Computed values

formula  space group  system  functional  remark  result  observed
CoNi<sub>3</sub>Sn<sub>2</sub>  P-3m1  -  DFT-LDA  -  density of states within about 0.2 eV of the Fermi energy 0.684 states/eV per atom  -
Fe2AgMg3  P4/mmm  -  PBEsol+SOC  -  density of states within about 0.2 eV of the Fermi energy 0.620 states/eV per atom; largest local magnetic moment (spin contribution) 2.363 μ_B; max. abs. orbital moment on a single atom 0.085 μ_B  -
W8Pt  I4/mmm  -  rMS-RPBEl  -  density of states within about 0.2 eV of the Fermi energy 0.770 states/eV per atom  -
Pb<sub>6</sub>Si<sub>3</sub>C  I-4m2  -  SCAN  doubtful  density of states within about 0.2 eV of the Fermi energy 0.395 states/eV per atom  -
B19 WIr  Pmma  -  vdW-DF3-opt1  -  density of states within about 0.2 eV of the Fermi energy 0.629 states/eV per atom; Fermi velocity averaged over the Fermi surface 5.859 10⁵ m/s  -
Cr<sub>3</sub>HfCN<sub>3</sub>  P4/mmm  -  DFT (PBEsol)  -  density of states within about 0.2 eV of the Fermi energy 0.628 states/eV per atom; spin polarization P close to the Fermi level 58.65 %; largest local magnetic moment (spin contribution) 2.497 μ_B  -
TaTi<sub>2</sub>S<sub>2</sub>Se<sub>4</sub>  Cm  -1.5% biaxial strain parallel to (001)  DFT-LDA  -  density of states within about 0.2 eV of the Fermi energy 0.440 states/eV per atom  -
UPdAs<sub>2</sub>  P4/nmm  -  PBEsol+U+SOC  -  density of states within about 0.2 eV of the Fermi energy 1.270 states/eV per atom; largest local magnetic moment (spin contribution) 1.002 μ_B; max. abs. orbital moment on a single atom 1.721 μ_B  ordered moment = 1.69 μB (for U, 8.7 K, neutron diffraction)
USb<sub>2</sub>  P4/nmm  -  DFT (PBEsol)  not the ground state  density of states within about 0.2 eV of the Fermi energy 2.628 states/eV per atom; largest local magnetic moment (spin contribution) 1.700 μ_B; energy relative to the Pnma phase -37.60 meV per atom  ordered moment = 1.88 μB (for U)
Al2B3N3As2  R3m  on the lattice of Al2B3N3P2  r2SCAN+rVV10  -  density of states within about 0.2 eV of the Fermi energy 0.121 states/eV per atom  -
TiNi<sub>5</sub>  Cmmm  -  HSE06 hybrid DFT  -  density of states within about 0.2 eV of the Fermi energy 0.456 states/eV per atom; G<sub>VRH</sub> 90.20 GPa; Hill-averaged Young's modulus 236.5 GPa; Poisson's ratio (Voigt–Reuss–Hill average) 0.311; isotropic aggregate V<sub>P</sub> 6.206 km s⁻¹; transverse sound velocity v<sub>t</sub> of the polycrystalline aggregate 3.249 km s⁻¹  -
BaLaFeTaO<sub>6</sub>  I-4  -2.4% [100] uniaxial strain  DFT (PBEsol)  -  density of states within about 0.2 eV of the Fermi energy 0.388 states/eV per atom; spin polarization P close to the Fermi level -100 %; largest local magnetic moment (spin contribution) 3.559 μ_B; elastic strain energy 4.162 meV per atom; applied uniaxial stress (σ > 0 for tension) -4.171 GPa  -
VPt<sub>2</sub>Ge  I4/mmm  -  PBEsol+SOC  not the ground state  density of states within about 0.2 eV of the Fermi energy 0.737 states/eV per atom; largest local magnetic moment (spin contribution) 1.115 μ_B; max. abs. orbital moment on a single atom 0.011 μ_B  -
ZrRu<sub>3</sub>N<sub>4</sub>  Cmmm  -  DFT (PBEsol)  -  density of states within about 0.2 eV of the Fermi energy 0.913 states/eV per atom  -
PdNb<sub>2</sub>S<sub>6</sub>  C2/m  at a pressure of 2 GPa  optB88-vdW  -  density of states within about 0.2 eV of the Fermi energy 0.170 states/eV per atom  -
Hf3SSeTe4  P3m1  -  MN15-L  -  density of states within about 0.2 eV of the Fermi energy 0.168 states/eV per atom  -
CoNi<sub>7</sub>  Fm-3m  (001) plane strained biaxially by -1.5%, remaining dimensions unchanged  DFT (PBEsol)  -  density of states within about 0.2 eV of the Fermi energy 1.514 states/eV per atom; spin polarization P close to the Fermi level -80.05 %; largest local magnetic moment (spin contribution) 1.650 μ_B; elastic strain energy 7.974 meV per atom; average in-plane stress (tensile positive) -8.301 GPa  -
NiO  Fm-3m  +1.6% biaxial strain in the (001) plane  WC  not the ground state  density of states within about 0.2 eV of the Fermi energy 0.683 states/eV per atom; Fermi velocity averaged over the Fermi surface 3.006 10⁵ m/s; spin polarization P close to the Fermi level -4.54 %; largest local magnetic moment (spin contribution) 1.320 μ_B  unstrained NiO (Fm-3m): ordered moment = 1.77 μB (for Ni)
V<sub>4</sub>Mo<sub>3</sub>Ru<sub>2</sub>  P-3m1  -  M06-SX  -  density of states within about 0.2 eV of the Fermi energy 0.348 states/eV per atom  -
CoPt<sub>2</sub>Cu<sub>3</sub>  Pmmm  (001) plane strained biaxially by +1.5%, remaining dimensions unchanged  r2SCAN-L  -  density of states within about 0.2 eV of the Fermi energy 0.572 states/eV per atom; spin polarization P close to the Fermi level -36.82 %; largest local magnetic moment (spin contribution) 1.962 μ_B  -
MoMnIr<sub>2</sub>  P4/mmm  -  v2-sregTM  doubtful  density of states within about 0.2 eV of the Fermi energy 0.548 states/eV per atom; Fermi velocity averaged over the Fermi surface 5.192 10⁵ m/s; spin polarization P close to the Fermi level -15.57 %; largest local magnetic moment (spin contribution) 2.032 μ_B  -
PtAg<sub>6</sub>  I4/mmm  -  DFT (PBEsol)  -  density of states within about 0.2 eV of the Fermi energy 0.315 states/eV per atom  -
Co<sub>2</sub>CuAl<sub>4</sub>  I4/mmm  -  DFT (PBEsol)  -  density of states within about 0.2 eV of the Fermi energy 0.800 states/eV per atom; G<sub>VRH</sub> 60.49 GPa; Hill-averaged Young's modulus 154.3 GPa; C<sub>11</sub> 199.1 GPa; C<sub>13</sub> 85.57 GPa; C<sub>33</sub> 157.9 GPa  -
Sr3C  Cmme  at 2 GPa  optB88-vdW  -  density of states within about 0.2 eV of the Fermi energy 1.001 states/eV per atom  -
IrGe<sub>2</sub>  Fm-3m  -  HSE06 hybrid DFT  -  density of states within about 0.2 eV of the Fermi energy 0.353 states/eV per atom; Fermi velocity averaged over the Fermi surface 8.914 10⁵ m/s  -
Ta<sub>5</sub>Mn<sub>4</sub>Co  P4/mmm  at a pressure of 16 GPa  TPSS  -  density of states within about 0.2 eV of the Fermi energy 0.331 states/eV per atom; spin polarization P close to the Fermi level 27.18 %; largest local magnetic moment (spin contribution) 1.278 μ_B  -
YRh<sub>2</sub>Zn<sub>3</sub>  P6/mmm  -  HSE12s+SOC  -  density of states within about 0.2 eV of the Fermi energy 0.460 states/eV per atom  -
MnRh  Pmma  -  r2SCAN meta-GGA  not the ground state; doubtful  density of states within about 0.2 eV of the Fermi energy 0.907 states/eV per atom; Fermi velocity averaged over the Fermi surface 3.598 10⁵ m/s  -
Li4Pd2GaAl  P-6m2  -  DFT (PBEsol)  -  density of states within about 0.2 eV of the Fermi energy 0.410 states/eV per atom  -
CoMnO2F2  Cmmm  -  rVV10  not the ground state  density of states within about 0.2 eV of the Fermi energy 0.725 states/eV per atom; spin polarization P close to the Fermi level 30.75 %; largest local magnetic moment (spin contribution) 3.230 μ_B  -
W<sub>3</sub>Si<sub>2</sub>  P4/mbm  -  SG4  -  density of states within about 0.2 eV of the Fermi energy 0.560 states/eV per atom; G<sub>VRH</sub> 89.92 GPa; Hill-averaged Young's modulus 242.8 GPa; C<sub>11</sub> 346.9 GPa; C<sub>12</sub> 246.5 GPa; C<sub>13</sub> 227.6 GPa  -
TiNbCo4  F-43m  -  r2SCAN meta-GGA  -  density of states within about 0.2 eV of the Fermi energy 1.459 states/eV per atom  -